Simulation summary

According to optPBE-vdW, PbLi2GeS3Se [#8] has an atomic volume of 22 Å³/atom.
According to PBEsol+D3(BJ), K2Ca2SbBi [#99] has an atomic volume of 36 Å³/atom.
At the r2SCAN+SOC level, Bi2Sc3Se [#71] shows an atomic volume of 25 Å³/atom.
At the TM level, Al3NPAs [#156] ((11-20) plane strained biaxially by -0.5%) shows an atomic volume of 17 Å³/atom.
According to PBEsol, Ga2SrO4 [#227] has an atomic volume of 13 Å³/atom. Measurements on Ga2SrO4 (P21/c) find a volume of 14.42 Å³/atom (diffraction).
At the MS0 level, TiRuGa [P-62m] shows an atomic volume of 15 Å³/atom.
According to vdW-DF3-opt1, Bi2Sr4O [#139] has an atomic volume of 31 Å³/atom.
According to LC-ωPBE, AgBi4LaS8 [#160] has an atomic volume of 28 Å³/atom.
According to HISS, Ag2Ca2SeTeF2 [#99] has an atomic volume of 20 Å³/atom.
According to PBEsol, RuZrLiSb [#216] has an atomic volume of 16 Å³/atom.
At the r2SCAN level, Cr5Mo [#12] shows an atomic volume of 12 Å³/atom.
At the HSE06 level, BiOsBa2O6 [#148] (at 1.5 gigapascals) (remark: not the ground state) shows an atomic volume of 15 Å³/atom.